We ran rSCAN on ordered GeS₀.₅Se₀.₅Te (Pm, No. 6) (remark: doubtful: it includes the strain energy of another functional's geometry) and found that its formation energy is -0.06 eV/atom.

When CaWSe₂O₂ (I4₁, No. 80) is calculated with PBEsol, the formation energy is -1.50 eV/atom.

We ran r2SCAN on Ti₄RuPd (P4/mmm, No. 123) and found that its formation energy is -0.52 eV/atom.

We ran r2SCAN on GaP (Pa-3) and found that its formation energy is -0.34 eV/atom. When GaP (F-43m) is measured, the formation enthalpy is -100 kJ/mol (298 K, thermochemical tables).